First-principles data

1. W$_2$Al (P$\bar{3}$m1): HISS+SOC (remark: without LO-TO splitting) top zone-centre optical mode 322 cm-1
2. MnPt$_7$ (Fm$\bar{3}$m): AM05+SOC (remark: not the ground state) DOS near E$_F$ (about ±0.2 eV) 1.208 states/eV per atom, highest spin moment of any atom 3.874 Bohr magnetons, largest single-atom μ$_{orb}$ (magnitude) 0.040 Bohr magnetons
3. NaLiTiF$_6$ (P312): WC formation enthalpy -3.19 eV per atom
4. δ-Pd2Al3 (P-3m1): optB88-vdW (remark: without LO-TO splitting) top zone-centre optical mode 318 cm-1
5. MgZr$_3$Zn$_2$NiAl$_2$ (Amm2): PBEsol cell volume per atom 16.9 Å3/atom
6. Sc3P2Se (Immm): r2SCAN lowest optical phonon frequency at Γ (imaginary shown as negative) 131.3 cm-1
7. Ti$_2$CuAl$_3$ (Cmmm): r2SCAN cell volume per atom 15.0 Å3/atom
8. AgScZr$_2$ (P4mm): r2SCAN cell volume per atom 21.7 Å3/atom
9. tungsten tetrachloride oxide (I4), (001)-plane biaxial strain: -0.5%: r2SCAN+rVV10 strain energy 0.101 meV/atom, mean in-plane stress σ$_∥$ (positive = tensile) -0.144 GPa
10. CdZn$_2$S$_3$ (I$\bar{4}$m2), (001)-plane biaxial strain: -1.5%: r2SCAN a-axis length 3.843 Å, unit-cell edge length c 17.16 Å, calculated density 4.448 g cm⁻³, mean nearest-neighbour distance 2.366 Å, minimum first-shell distance around Zn 2.334 Å, d$_{max}$ from Zn to its first coordination shell 2.338 Å
11. InAl3Sb4 (Pmm2): r2SCAN static relative permittivity 12.6
12. Rb$_2$KTlI$_4$ (P2/m), ε_[100] = -2.4%, uniaxial: LMBJ calculated band gap 4.57 eV
13. MoVS$_3$Te (P3m1): r2SCAN+D3(BJ) net spin moment 0.15 μ_B/atom
14. ordered Cd$_{0.75}$Zn$_{0.25}$Se (I$\bar{4}$2m): PBEsol formation enthalpy -0.59 eV per atom
15. cotunnite hafnium(IV) oxide: HSE06 a-axis length 5.533 Å, b-axis length 3.318 Å, unit-cell edge length c 6.468 Å, calculated density 11.78 g cm⁻³, mean nearest-neighbour distance 2.135 Å [measured: HfO2 (phase not stated): density 10.108 g/cm³ (X-ray diffraction)]
16. InAl$_6$Sb$_3$As$_4$ (C2/m), under an applied pressure of 4 GPa: r2SCAN d$_{max}$ from Al to its first coordination shell 2.957 Å, dilatation ΔV/V -4.775 %
17. LaTiAu$_2$Ga (I$\bar{4}$m2): r2SCAN ρλ product along [001] 37.65 10⁻¹⁶ Ω m²
18. CuAu$_5$ (Cmmm): r2SCAN+rVV10 cell volume per atom 16.3 Å3/atom
19. dirubidium chromium tetrachloride (I4/mmm): HISS cell volume per atom 29.8 Å3/atom [measured: volume 29.78 Å³/atom (diffraction)]
20. TiVB$_4$ (P6/mmm), m/n superlattice, m = 2, n = 2: LDA DOS near E$_F$ (about ±0.4 eV) 0.287 states/eV per atom
21. calcium dioxide (Immm): HSE06 calculated smallest direct gap 4.705 eV
22. ordered MgAl$_{0.5}$In$_{1.5}$Se$_4$ (R$\bar{3}$m): PET-OMAD-S (machine-learned potential) polycrystalline shear wave velocity 1.669 km s⁻¹, elastic-constant Debye temperature T$_D$ 192.6 K
23. CuPO$_2$ (I$\bar{4}$2d): HISS (remark: doubtful: it relaxed to a cell whose proportions differ from the given one's by over 8%) DOS near E$_F$ (about ±0.2 eV) 0.206 states/eV per atom
24. ordered LaCr$_2$Si$_{1.5}$Ge$_{0.5}$C (I4mm): MN15-L DOS near E$_F$ (about ±0.4 eV) 0.491 states/eV per atom, spin polarisation near the Fermi level 54.65 %, highest spin moment of any atom 2.582 Bohr magnetons
25. LaAuZnAs$_2$ (P3m1): LDA calculated band gap 0.00 eV
26. silicon(IV) bromide (I$\bar{4}$2m), under an applied pressure of 2 GPa: rVV10 (remark: without LO-TO splitting) top zone-centre optical mode 448 cm-1
27. Zn2InAl3O8 (R-3m): GW (G0W0 from HSE06) calculated band gap 5.49 eV
28. TaV$_3$Ga$_2$C$_2$ (P3m1): r2SCAN a-axis length 2.977 Å, unit-cell edge length c 12.96 Å, calculated density 8.301 g cm⁻³, mean nearest-neighbour distance 2.206 Å
29. aluminium (P$\bar{6}$2m): PBEsol cell volume per atom 16.6 Å3/atom [measured: Al (Fm-3m): volume 16.60 Å³/atom (diffraction)]
30. moganite (silicon(IV) oxide) (C2/c): MACE-MPA-0 (machine-learned potential) formation enthalpy -2.97 eV per atom [measured: SiO2 (alpha quartz, P3121): formation enthalpy -910.94 kJ/mol]
31. CaCu$_2$SiAs (I4mm), lattice fixed to that of CaPd$_2$SiAs: PBEsol electron-phonon resistivity at 300 K 18.6 μΩ·cm
32. Ti$_3$WPd$_2$ (Cmmm), under an applied pressure of 1.5 GPa: PBEsol cell volume per atom 15.1 Å3/atom